Calculated properties

chalcopyrite MgSiAs2 [I-42d] by the study of doping limits (r2SCAN+rVV10, against HSE06's band edges) => n-type doping limit below the conduction-band bottom 0.04 eV, p-type doping limit above the valence-band top 0.04 eV, higher doping limit 0.04 eV
Nb3Te [P4/nmm, #129] by r2SCAN => shear modulus 23 GPa, Young's modulus 60 GPa
Ag8Hg3Sn4ReSe16 [P1], (011) surface by r2SCAN+rVV10 => surface energy 0.3 J/m²
Cu2B2Se3S [C2] by DD-RSH-CAM with spin-orbit coupling => calculated excess of the least direct gap over the band gap by DD-RSH-CAM 0.00 eV
Ba2LaRuO6 [C2/m, #12] by SCAN => largest atomic moment 1.57 μB, magnetisation 0.00 T, lead of parallel spins over the best other order -39 meV per magnetic atom [experiment: ordered moment 1.96 μB (for Ru, give or take 0.1, by neutron diffraction)]
Zr3Co4Ge4 [Immm], (114) surface by r2SCAN => surface energy 1.9 J/m²
β-Ca3Al2N4 by r2SCAN => formation energy -1.3 eV per atom
MgCdGe2As4 [I-4] by r2SCAN+rVV10 => formation energy -0.2 eV per atom
Hf2Sn [I4/mcm], (101) surface by r2SCAN => surface energy 1.6 J/m²
Na6ZnZr3Si2O8(PO4)4 [P1] by r2SCAN+rVV10 => volume 13 Å³ per atom
Pd3Te8 [R-3, #148], (01-12) facet by r2SCAN+rVV10 => work function 4.8 eV
ordered ZnSe0.75S0.25 [R3m, #160], interstitial Ar by the study of a defect (r2SCAN, against HSE06's band edges) => defect's formation energy in mid-gap, under the growth that favours it 3.88 eV, interstitial's formation energy in mid-gap, from its element 3.88 eV
Na4HgO3 [C2/c, #15], (13-1) facet by r2SCAN => ionization potential 3.1 eV
M'-YTaO4 [P2/c, #13], Pb-for-Y substitution by r2SCAN, against HSE06's band edges => defect's donor level, below the conduction-band bottom 3.46 eV, defect's acceptor level, above the valence-band top 2.22 eV, defect's deepest level, from the nearer band edge 2.22 eV
WSeS [P-3m1, #164], (0001) facet by r2SCAN+rVV10 (remark: about 0.7 eV less on a face of like energy) => semilocal electron affinity 4.41 eV, semilocal ionisation energy 5.41 eV
ZrAu3 [Pmmn, #59], (100) facet by r2SCAN+rVV10 => surface energy 1.7 J/m²
B2 YIr [Pm-3m, #221], (110) facet by r2SCAN (remark: on (110), next to Ir and Y) => energy of CH4's fragments side by side in r2SCAN -0.51 eV
NbMoO4 [Cmmm, #65] by r2SCAN+U+rVV10, without spin-orbit coupling, over all directions => mean electron effective mass 0.80 electron masses
TaTe4 [P4/mcc] by r2SCAN => volume 30 Å³ per atom [experiment: TaTe4 (P4cc): volume 28.89 Å³/atom (diffraction)]
Fe4Al3Ge [P4/mmm, #123], (104) facet by r2SCAN => surface energy 1.5 J/m²
Sc2CuGa8 [P4/mmm], interstitial F by r2SCAN => binding energy of one added F atom 2.42 eV, volume that one added F atom takes up 4.9 Å³, change of the cell's net moment with one F atom added 0.00 μB
PtCr2O8 [C2/m, #12] by r2SCAN+rVV10, harmonic => lowest optical phonon at Γ (negative if imaginary) by r2SCAN 68 cm⁻¹, highest phonon at Γ without the LO shift by r2SCAN 1079 cm⁻¹, lowest phonon among the waves that double the cell (negative if imaginary) by r2SCAN 27 cm⁻¹, most imaginary phonon (negative, or 0 if there is none) by r2SCAN 0 cm⁻¹, top of the phonon spectrum by r2SCAN 1096 cm⁻¹, mean phonon frequency by r2SCAN 437 cm⁻¹
zinc-blende Ge0.5Si0.5 [F-43m, #216] by r2SCAN+rVV10 => calculated band gap 0.7 eV [experiment: Ge0.5Si0.5 (alloy, amorphous): optical gap 1.43 eV (film, hydrogenated a-Si,Ge:H, about 50 at.% Ge, magnetron sputtered, Tauc plot)]
ordered Mg0.25Cd0.25Zn0.5Te [I-42m, #121], (110) facet by r2SCAN+rVV10 => surface energy 0.4 J/m²
AlAsO3 [R-3], (0001) surface by r2SCAN+rVV10 => semilocal electron affinity 1.83 eV, semilocal ionisation energy 6.06 eV
La2SnTe [I41/amd, #141] by r2SCAN+rVV10 => bulk modulus 53 GPa
Ag3PS4 [Pmn21] by r2SCAN+rVV10 => shear modulus 14 GPa, Young's modulus 40 GPa
Fe3CoGa [R-3m, #166], (01-12) facet by r2SCAN => surface energy 2.4 J/m²
SbAs3Te6 [Cm, #8] by PBEsol => density 6.42 g/cm³, energy above competing phases 14 meV/atom
YSc2O4 [Cmmm, #65], (001) facet by r2SCAN+rVV10 => surface energy 0.6 J/m²
OsCd8Ge7P16 [I-4, #82] by r2SCANh => net magnetic moment 0.0 μB per atom
CaZrO3 [Cmcm] by r2SCAN+rVV10 => volume 13 Å³ per atom [experiment: CaZrO3 (Pm-3m): volume 12.99 Å³/atom (diffraction)]